Computed values

1. Ca3SO6 (space group R-3): WC atomic volume 11 Å³ per atom
2. Mg3Y2Lu2Co2 (space group C2/m), ordering with C2/m symmetry, 75% of pairs unlike: r2SCAN+rVV10 (remark: doubtful: it includes the strain energy of another functional's geometry) E − E(P2/m ordering) -7.531 meV/atom
3. InFeGaF6 (space group C2), +−+− spin arrangement: PBEsol+U calculated E_gap 3.1 eV
4. beryllium oxide (BeO) (space group P42/mnm), (001)-plane biaxial strain: -1%: DFT-PBEsol lowest Γ-point phonon frequency excluding acoustic modes (imaginary reported as negative) 175.7 1/cm, average ε_∞ 3.045, mean long-wavelength refractive index 1.745, n_e − n_o -0.011 [observed: unstrained BeO (bromellite (wurtzite type), P63mc): refractive index 1.719 (at 589 nm); unstrained BeO (bromellite, P63mc): size of the birefringence 0.015 (at 589 nm); unstrained BeO (wurtzite, P63mc): electronic permittivity 2.95]
5. In3Al2As2Sb3 (space group Cm): DFT-r2SCAN formation energy -0.3 eV atom⁻¹
6. ZnYGaSe2Te2 (space group C2): PET-OMat-S (machine-learned potential) (remark: without LO-TO splitting) highest Γ-point phonon frequency 240 1/cm
7. Ba4Zn6TlCdSn8 (space group I-42m): DFT-r2SCAN (remark: doubtful: the k-mesh, or the interpolation on it, may be too coarse) a 6.877 angstrom, c-axis lattice parameter 22.75 angstrom
8. MgLa2SnO6 (space group R-3), on the lattice of MgLa2VO6: DFT-HSE06 calculated minimum direct band gap 6.460 eV
9. Ag4Cu5Al3 (space group P3m1): DFT-HSE06 calculated E_gap 0.0 eV
10. NaBaTiBiO6 (space group F-43m), (001)-plane biaxial strain: -0.5%: SCAN+rVV10 calculated E_gap 1.2 eV
11. monoclinic zirconium dioxide, [010]–[100] shear strain: +4.5%: DFT-PBEsol strain-induced change in total energy 9.637 meV/atom, shear component of the stress tensor 5.861 GPa
12. Ag2CrS2F (space group P-3m1), parallel (FM) spin order: GAM largest on-site spin moment 3.316 Bohr magnetons
13. GePtO4 (space group I41md): DFT-r2SCAN m_e* 0.45 m_0
14. Mg2InVO6 (space group R3): DFT-r2SCAN m_e* 1.32 m_0
15. HfNb2MoC4 (space group C2/m), uniaxial strain ε = -0.75% along [001]: LAK calculated E_gap 0.0 eV
16. BaRu3Cu2 (space group P6/mmm): DFT-PBEsol C33 238.0 GPa, C44 64.15 GPa, Poisson's ratio (Voigt–Reuss–Hill average) 0.372, longitudinal sound speed in the polycrystalline material 4.707 km s⁻¹, transverse wave speed c_T in a polycrystalline solid 2.126 km s⁻¹, Debye temperature from elastic constants 279.1 K
17. HgMg2Te3 (space group Imm2): DFT-r2SCAN m_h* (harmonic average over directions) 0.355 m_0, polycrystalline shear modulus in the Voigt-Reuss-Hill approximation 13.66 GPa, E_VRH 36.64 GPa, Poisson's ratio (Voigt–Reuss–Hill average) 0.341, longitudinal sound speed in the polycrystalline material 3.333 km s⁻¹
18. CdHg2Zn2Te5 (space group R3m): DFT-PBEsol lowest Γ-point phonon frequency excluding acoustic modes (imaginary reported as negative) 18.32 1/cm
19. Ti2Mo3 (space group C2/m): DFT-PBEsol atomic volume 15 Å³ per atom
20. Re5Ga (space group Cmmm): MACE-MPA-0 (machine-learned potential) bulk modulus K 264 GPa
21. RuRh2Ga3 (space group P4/mmm): optPBE-vdW calculated E_gap 0.0 eV
22. Ti3Nb2VGeSi2 (space group Amm2): PET-MAD-S 1.6 (machine-learned potential) atomic volume 16 Å³ per atom
23. Co3Pt (space group P-6m2): SevenNet-0 (machine-learned potential) formation energy 0.0 eV atom⁻¹
24. orthorhombic inverse perovskite Sr3SiO, [010]–[001] shear strain: +4.5%: PBEsol0 calculated minimum direct band gap 1.336 eV [observed: unstrained Sr3SiO (Pnma): band gap 0.84 eV (powder, diffuse reflectance)]